Simulation summary

compound	space group	measured	theory	remark	result
KFePtO<sub>4</sub>	P-1	-	r2SCAN+U	-	largest atomic moment 3.96 μB; magnetisation 0.00 T; lead of parallel spins over the best other order -1 meV per magnetic atom
Nb<sub>2</sub>V<sub>4</sub>O<sub>9</sub>	P-3c1	-	r2SCAN+U	-	largest atomic moment 1.93 μB; magnetisation 0.00 T; lead of parallel spins over the best other order -241 meV per magnetic atom
BaSrFeWO6	C2	-	r2SCAN+U	-	largest atomic moment 3.45 μB; magnetisation 0.00 T; lead of parallel spins over the best other order -9 meV per magnetic atom
Mg<sub>16</sub>Cr<sub>3</sub>S<sub>19</sub>	I4/mmm	-	r²SCAN	the magnetic order is undecided	largest atomic moment 3.49 μB; magnetisation 0.07 T; size of the spin polarisation at Fermi level 47 %; lead of parallel spins over the best other order -47 meV per magnetic atom
ScTiH<sub>4</sub>	P4/mmm	-	r²SCAN	-	largest atomic moment 0.56 μB; magnetisation 0.00 T; size of the spin polarisation at Fermi level 0.00 %; lead of parallel spins over the best other order -61 meV per magnetic atom
CoNi<sub>4</sub>	I4/m	Ni0.8Co0.2 (alloy, fcc, Fm-3m): saturation magnetisation = 0.91 T	r²SCAN	-	largest atomic moment 2.02 μB; magnetisation 1.06 T; size of the spin polarisation at Fermi level 76 %; lead of parallel spins over the best other order 82 meV per magnetic atom
Fe<sub>2</sub>AlB<sub>2</sub> MAB phase	-	ordered moment = 1.4 μB (orthorhombic AlFe2B2 type, for Fe, neutron powder diffraction), net moment = 0.48 μB/atom (at 2 K, by magnetometry, on a single crystal)	r²SCAN	-	largest atomic moment 1.56 μB; magnetisation 0.77 T; size of the spin polarisation at Fermi level 77 %; lead of parallel spins over the best other order 15 meV per magnetic atom
monoclinic FePO<sub>4</sub>	P2<sub>1</sub>/c	FePO4 (Pnma): ordered moment = 4.15 μB (for Fe, at 2 K, by neutron diffraction, on a powder)	r2SCAN+U	-	largest atomic moment 3.90 μB; magnetisation 0.00 T; lead of parallel spins over the best other order -29 meV per magnetic atom
Ni<sub>2</sub>PtSb	I4/mmm	-	r²SCAN	the magnetic order is undecided	largest atomic moment 0.52 μB; magnetisation 0.00 T; size of the spin polarisation at Fermi level 0.00 %; lead of parallel spins over the best other order -3 meV per magnetic atom
Co7O8	P1	-	r2SCAN+U	the magnetic order is undecided	largest atomic moment 2.72 μB; magnetisation 0.03 T; size of the spin polarisation at Fermi level 4 %; lead of parallel spins over the best other order -90 meV per magnetic atom
Ti2TaNbO8	P1	-	r2SCAN+U	the magnetic order is undecided	largest atomic moment 0.68 μB; magnetisation 0.17 T; lead of parallel spins over the best other order 0.0 meV per magnetic atom
Cu<sub>2</sub>NiTiO<sub>4</sub>	P2/m	-	r2SCAN+U	-	largest atomic moment 1.67 μB; magnetisation 0.00 T; lead of parallel spins over the best other order -4 meV per magnetic atom
CuAmO<sub>2</sub>	R-3m	-	r2SCAN+U	-	largest atomic moment 5.44 μB; magnetisation 0.00 T; lead of parallel spins over the best other order -3 meV per magnetic atom
Mn<sub>2</sub>Ru<sub>4</sub>N	P-3m1	-	r²SCAN	-	largest atomic moment 2.90 μB; magnetisation 0.00 T; size of the spin polarisation at Fermi level 0.00 %; lead of parallel spins over the best other order -198 meV per magnetic atom
FeCoB<sub>2</sub>	I-4m2	-	r²SCAN	-	largest atomic moment 1.99 μB; magnetisation 0.69 T; size of the spin polarisation at Fermi level 39 %; lead of parallel spins over the best other order 6 meV per magnetic atom
Gd2N	P-3m1	-	r²SCAN	-	largest atomic moment 7.08 μB; magnetisation 0.00 T; size of the spin polarisation at Fermi level 0.00 %; lead of parallel spins over the best other order -34 meV per magnetic atom
Hf<sub>3</sub>Mn	Cmcm	-	r²SCAN	-	largest atomic moment 3.45 μB; magnetisation 0.00 T; size of the spin polarisation at Fermi level 0.00 %; lead of parallel spins over the best other order -26 meV per magnetic atom
RuAs3	Im-3	-	r²SCAN	the magnetic order is undecided	largest atomic moment 0.11 μB; magnetisation 0.03 T; size of the spin polarisation at Fermi level 9 %; lead of parallel spins over the best other order 1 meV per magnetic atom
ErCu3FeTi3O12	R-3	-	r2SCAN+U	4f moments left out	largest atomic moment 3.99 μB; magnetisation 0.12 T; lead of parallel spins over the best other order -24 meV per magnetic atom
Mg<sub>6</sub>ZnVO<sub>8</sub>	P4/mmm	-	r2SCAN+U	-	largest atomic moment 2.21 μB; magnetisation 0.00 T; lead of parallel spins over the best other order -60 meV per magnetic atom
LiNi6O7	R-3	-	r2SCAN+U	the magnetic order is undecided	largest atomic moment 1.67 μB; magnetisation 0.28 T; size of the spin polarisation at Fermi level 92 %; lead of parallel spins over the best other order -20 meV per magnetic atom
Ti2O3	C2/c	-	r2SCAN+U	-	largest atomic moment 0.63 μB; magnetisation 0.00 T; lead of parallel spins over the best other order -40 meV per magnetic atom
Mn5FeBi3Sb3	R3	-	r²SCAN	-	largest atomic moment 3.99 μB; magnetisation 0.95 T; size of the spin polarisation at Fermi level 6 %; lead of parallel spins over the best other order 52 meV per magnetic atom
MnSnN<sub>2</sub>	Pna2<sub>1</sub>	-	r2SCAN+rVV10	-	largest atomic moment 3.85 μB; magnetisation 0.00 T; lead of parallel spins over the best other order -164 meV per magnetic atom